{"formula": "AgFe8", "sg": "No. 139", "xc": "PBEsol+DMFT", "largest lasting moment of a d shell in the paramagnet [μB]": 1.935, "largest instantaneous moment of a d shell [μB]": 2.425}
{"formula": "Na2Sb2Th", "sg": "No. 164", "case": "[1-100]–[11-20] shear strain: +2.25%", "xc": "SevenNet-0 (machine-learned potential)", "energy relative to the unstrained cell [meV/atom]": 0.645, "shear stress [GPa]": 0.287}
{"formula": "Hf2Zr6ON", "sg": "Fm-3m", "case": "+1% uniaxial strain along [110]", "xc": "HSE06", "calculated band gap [eV]": 0.0}
{"formula": "MnAu5", "sg": "Pmmn", "case": "-2.4% biaxial strain in the (100) plane", "xc": "r2SCAN", "density of states within about 0.4 eV of the Fermi level [states/eV per atom]": 0.309, "spin polarisation near the Fermi level [%]": -25.12, "largest spin moment on one atom [μB]": 4.250}
{"formula": "rock-salt ScN", "sg": "Fm-3m", "case": "+1% biaxial strain in the (001) plane, other dimensions held", "lab value": "unstrained ScN (rock salt, Fm-3m): band gap 1.2 eV (ARPES)", "xc": "LDA", "calculated band gap [eV]": 0.0}
{"formula": "GdPdSn", "sg": "No. 189", "xc": "LDA+U", "net moment [μB/atom]": 2.4}
{"formula": "LaCoO3 (lanthanum cobalt oxide)", "sg": "No. 74", "xc": "PBEsol+SOC", "density of states within about 0.2 eV of the Fermi level [states/eV per atom]": 0.721, "largest spin moment on one atom [μB]": 0.926, "largest orbital moment on one atom, in size [μB]": 0.082}
{"formula": "Au2Pb5", "sg": "R-3m", "case": "at 0.5 GPa", "xc": "HSE06", "calculated band gap [eV]": 0.0}